DFT results

## Hg2ZnMgSeTe3 in Aem2, #39
HSE06 results
computed energy band gap: 1.00 eV

## ScYH2ClI3 in P3m1, #156
HSE06+D3 results
computed minimum direct band gap: 3.078 eV

## YNaRbCsCl6 in F-43m, #216, -2.4% biaxial strain parallel to (001), zero out-of-plane strain
PBEsol results
min. optical phonon freq. at Γ (imag. as negative): -50.35 1/cm
orientationally averaged electronic relative permittivity εr,∞: 2.873
directionally averaged long-wavelength refractive index: 1.695
refractive index difference ne − no: -0.001

## Rb2LiNiF6 (rubidium lithium nickel fluoride) in Fm-3m, #225, AFM stacking of FM (111) layers
PBEsol results
total magnetic moment per atom: 0.00 Bohr magnetons per atom

## Hf2Zr2S5Se3 in Pm, +1.5% shear strain between [100] and [010]
LDA results
average electron effective mass: 0.43 m₀

## Ta4Mo3 in C2/m, +0.5% biaxial strain in the (001) plane
r2SCAN results
distance from molybdenum to the furthest atom in its first coordination sphere: 2.851 angstrom
relative change in the (001) interplanar spacing: -0.438 %

## HfMn2Zn3 in P4/mmm
HSE06 results
remark: not the ground state
computed energy band gap: 0.00 eV

## ZrTeFI in R3m, #160, using the ZrTeHI cell parameters
HSE06+D3(BJ) results
computed energy band gap: 0.52 eV

## SrCrS2 in P4/nmm
PBEsol results
average volume per atom: 21.5 Å³/atom

## Au2Al2C3 (gold aluminum carbide) in R3m, #160, at a pressure of 1.5 GPa
r2SCAN results
remark: doubtful: two programs disagree under PBEsol
cell parameter along the c axis: 28.03 angstrom

## V6AlGa in Amm2, on the lattice of Ta6AlGa
r2SCAN results
average nearest-neighbor distance: 2.572 angstrom
mean bond length between the V site and its 14 nearest neighbours: 3.007 angstrom

## Na2CO3 in P6_3/mmc, #194, (0001) biaxial strain, ε = -0.5%
r2SCAN results
energy difference ΔE with respect to the unstrained lattice: 0.265 meV atom⁻¹
average in-plane stress (tensile positive): -0.698 GPa

## intermetallic LiAg4 in Immm, #71
PBEsol results
K0: 90 GPa

## intermetallic FeCo7 in Fm-3m, #225
WC results
average volume per atom: 10.7 Å³/atom

## C5H4N2O3S2 in P-1, #2, at a pressure of 4 GPa
r2SCAN+rVV10 results
average volume per atom: 9.4 Å³/atom
expt.: C5H4N2O3S2 (P-1) at ambient pressure: volume 11.38 Å³/atom (293 K, diffraction)

## Ag5BiO5 (silver bismuth oxide) in C2/m, #12, (001) biaxial strain, ε = +1.6%
MACE-MPA-0 (machine-learned potential) results
energy difference ΔE with respect to the unstrained lattice: 1.927 meV atom⁻¹
average in-plane stress (tensile positive): 1.307 GPa

## weberite-type NbGd3O7 in C222_1, #20, at a pressure of 5 GPa
r2SCAN results
average volume per atom: 13.3 Å³/atom

## AgCO3 in R-3c, #167, (0001) biaxial strain, ε = +2%
PBEsol results
electronic DOS in a window of about ±0.2 eV centered on the Fermi energy: 0.485 states/eV per atom
energy difference ΔE with respect to the unstrained lattice: 3.364 meV atom⁻¹
average in-plane stress (tensile positive): 2.578 GPa

## MnTiF6 (manganese titanium fluoride) in Fm-3m, #225, (111) biaxial strain, ε = -1.5%
WC results
computed energy band gap: 1.00 eV

## PtCePO in P4/nmm, #129
mBEEF results
optical reflectance for 589 nm light: 41.87 %
index of refraction n for 589 nm light: 1.195
imaginary part of the refractive index at 589 nm: 1.845
index of refraction n for 193 nm light: 2.033
imaginary part of the refractive index at 193 nm: 1.522

## Nb2Sn3Ge (niobium tin germanide) in Fdd2, #43
HISS+SOC results
computed energy band gap: 0.00 eV

## Sr2FeNbO6 (strontium iron niobium oxide) in C2/m, #12
HISS results
remark: not the ground state
total magnetic moment per atom: 0.50 Bohr magnetons per atom

## Mg2ZnSb2 (magnesium zinc antimonide) in Ibam, #72
PET-OMat-S (machine-learned potential) results
remark: without LO-TO splitting
highest Γ-point phonon frequency: 201 1/cm

## NaHg2GaS4 in I-42m
PBEsol results
average volume per atom: 24.1 Å³/atom